DFT results

We ran HSE06 on Al(Zn) in ordered Mg0.75Zn0.25O (Pm-3m) (1 in 4) (remark: doubtful: the moment doesn't fit the electron count, so bands are partly filled on this k-mesh) and found that its calculated maximum bandgap in the neighbourhood of the Fermi energy is 3.340 eV, its calculated occupied-unoccupied gap is 0.000 eV, its total spin magnetic moment of the cell is 0.750 μB and its maximum atom-resolved spin moment is 0.089 μB.

We ran PET-MAD-S 1.6+D3(BJ) (machine-learned potential) on an ultrathin sheet of ordered W0.5Mo0.5S2 (Cm) (1 layer) and found that its formation energy from the elements is -1.0 eV atom⁻¹.

When cadmium telluride (CdTe) is calculated with PET-MAD-S 1.6 (machine-learned potential), the Hill-averaged shear modulus GH is 9.16 GPa, the Hill-averaged Young's modulus is 25.37 GPa, the elastic modulus C11 is 43.43 GPa, the elastic modulus C12 is 33.78 GPa, the elastic modulus C44 is 14.04 GPa and the ν (Hill average) is 0.386. In the lab, it shows a shear modulus of 14.2 GPa, a Young's modulus of 36.5 GPa (polycrystal, 298 K, hot-pressed Irtran), a C11 of 53.3 GPa (zinc blende), a C12 of 36.5 GPa (zinc blende), a C44 of 20.18 GPa (single crystal, 300 K) and a Poisson's ratio of 0.4.

We ran MACE-MPA-0 (machine-learned potential) on Li2AlGaO4 (C222_1) and found that its Hill-averaged shear modulus GH is 48.26 GPa, its Hill-averaged Young's modulus is 122.5 GPa, its Γ-point frequency of the computational cell's topmost phonon branch is 781.0 cm⁻¹, its ΔH_mix relative to LiAlO2 (P41212) and LiGaO2 (P41212) is 1.738 meV/atom, its ν (Hill average) is 0.269 and its longitudinal sound velocity vl (polycrystalline) is 6.913 km s⁻¹.

When a neutral Ga interstitial in InGa3Sb4 (Amm2) (32-atom cell, from the pure elements) is calculated with r²SCAN+D3(BJ)-ATM (remark: doubtful), the defect formation enthalpy ΔHf is 1.8 eV.

We ran PBE on hexagonal titanium diboride and found that its DOS near EF (about ±0.4 eV) is 0.134 states/eV per atom, its unscreened plasma energy averaged over polarisation directions is 3.626 eV, its Drude plasma frequency for light polarized in the basal plane is 3.717 eV, its bare c-axis plasma frequency ωp,c is 3.437 eV, its orientation-averaged ρλ product is 22.16 10⁻¹⁶ Ω m² and its basal-plane ρλ is 20.40 10⁻¹⁶ Ω m².

We ran r2SCAN on GaAlAsP (I2_12_12_1) and found that its Hill-averaged shear modulus GH is 50.17 GPa, its Hill-averaged Young's modulus is 124.9 GPa, its ΔH_mix relative to GaAlAs2 (P-4m2) and GaAlP2 (P-4m2) is 3.464 meV/atom, its ν (Hill average) is 0.244, its HV (empirical estimate) is 7.576 GPa and its longitudinal sound velocity vl (polycrystalline) is 6.168 km s⁻¹.

When the (100) Ga2AlPAs2 surface (I-4m2) (5.9 Å film) is calculated with PBE+D3, the conduction band minimum below the vacuum level is 5.0 eV.

When GaAlSbAs (Cm) is calculated with HSE06, the calculated band gap is 1.0 eV.

When neutral V(O) in Mn2OS (R-3m) (28-atom cell, from the pure elements) is calculated with LDA (remark: not the ground state; doubtful: it includes the strain energy of another functional's geometry), the defect formation enthalpy ΔHf is 4.2 eV.

We ran PET-OMAD-S+D3(BJ) (machine-learned potential) on the (100) IrSbTe surface (Pca2_1) (6.4 Å film) and found that its γ_surf is 1.6 J m⁻².

When Cd(In) (4-fold site) in In2GaAlO6 (Cm) (1 in 6) is calculated with PBEsol, the a-axis lattice constant is 12.17 angstrom, the lattice constant b is 3.129 angstrom, the length of lattice vector c is 6.405 angstrom, the mean dopant–neighbour distance over the 4 closest atoms is 2.105 angstrom and the change in cell volume per atom is 0.324 %.

When Bi(Se) (next to 3 Mo) in TaMoSe4 (P-6m2) (1 in 16) is calculated with PBE+D3(BJ), the a-axis lattice constant is 3.363 angstrom, the length of lattice vector c is 12.68 angstrom, the mean dopant–neighbour distance over the 3 closest atoms is 2.869 angstrom and the change in cell volume per atom is 0.936 %.

When the (11-20) CuPt-type In0.5Ga0.5As surface (4.2 Å film) is calculated with PBE, the calculated band gap is 1.5 eV. In the lab, In0.5Ga0.5As (alloy) shows a band gap of 0.8 eV (polycrystal, 100 K, direct, n = 5e16 to 2.5e18 cm-3, photoconductivity).

When IrAgTe4 (P2_1/c) is calculated with PET-MAD-S 1.6 (machine-learned potential), the formation energy from the elements is -0.2 eV atom⁻¹.

When the (100) surface of Pt2GeSi (Pmn21) (5.4 Å film) is calculated with PBEsol, the γ_surf is 1.5 J m⁻².

We ran PBEsol on C substituting for N in wurtzite AlN (P63mc) (2.78% C) and found that its calculated maximum bandgap in the neighbourhood of the Fermi energy is 3.378 eV and its calculated occupied-unoccupied gap is 0.160 eV. Measurements on undoped AlN (wurtzite, P63mc) find a band gap of 6.2 eV (298 K).

We ran PBEsol on P(O) in RbTlO (P4/nmm) (1 in 8) and found that its average distance from the dopant site to its nearest neighbor is 2.731 angstrom and its change in cell volume per atom is -7.360 %.

When the (11-20) ordered Ga0.75Al0.25As surface (P3m1) (10.1 Å film) is calculated with PBEsol (remark: doubtful: it includes the strain energy of another functional's geometry), the γ_surf is 0.7 J m⁻².

We ran PBEsol on neutral Sn(i) in AgSn2 (Fm-3m) (24-atom cell) and found that its DOS near EF (about ±0.4 eV) is 0.433 states/eV per atom.

When neutral As(Al) (site 1 of 4) in Ga4Al4As3Sb5 (P1) (32-atom cell, from the pure elements) is calculated with PBEsol (remark: doubtful: it includes the strain energy of another functional's geometry), the defect formation enthalpy ΔHf is 1.2 eV.

We ran PBE+D3(BJ) on Sb2POCl (P4/nmm) and found that its DOS near EF (about ±0.2 eV) is 0.181 states/eV per atom.

We ran r²SCAN+rVV10 on Pt2O2SeS (Pm) and found that its Hill-averaged shear modulus GH is 51.36 GPa, its Hill-averaged Young's modulus is 128.6 GPa and its ΔH_mix relative to PtOSe (P3m1) and PtOS (P3m1) is 0.372 meV/atom.

We ran SevenNet-0 (machine-learned potential) on Hf2PtNiGe2 (R3m) and found that its lowest optical phonon frequency at Γ (imaginary shown as negative) is 53.65 cm⁻¹.

When Sn(Mg) in Mg2ZnO3 (P-3m1) (under +1.2% of biaxial strain in the (0001) plane ({111} on the underlying cubic axes), 1 in 8) is calculated with LDA, the energy of substitution is 6.2 eV.

We ran PBE on the (11-20) MgZn3S3Se surface (R3m) (5.9 Å film) and found that its γ_surf is 0.4 J m⁻².

We ran PBEsol on neutral Sc(Y) in YScInN3 (I4mm) (30-atom cell, from the pure elements) and found that its defect formation enthalpy ΔHf is -0.4 eV.

When neutral Te(Hg) in CdHgSeTe (Pmm2) (32-atom cell, from the pure elements) is calculated with SevenNet-l3i5 (machine-learned potential), the defect formation enthalpy ΔHf is 0.9 eV.

When Hf substituting for Zr in ZrS (Pmmn) (under +1% of biaxial strain in the (100) plane, 25% Hf) is calculated with r2SCAN, the DOS near EF (about ±0.4 eV) is 0.548 states/eV per atom.

We ran r2SCAN on the (11-20) InGaAsSb surface (P3m1) (4.3 Å film) and found that its IP is 5.4 eV.

When the (010) Hg3ZnSe2Te2 surface (Cm) (6.6 Å film) is calculated with MACE-MPA-0 (machine-learned potential), the γ_surf is 0.1 J m⁻².

When the (001) surface of rutile TiO2 (P42/mnm) (4.4 Å film) is calculated with PBEsol, the calculated band gap is 1.4 eV. When bulk TiO2 (rutile, P42/mnm) is measured, the band gap is 3.0 eV (bulk).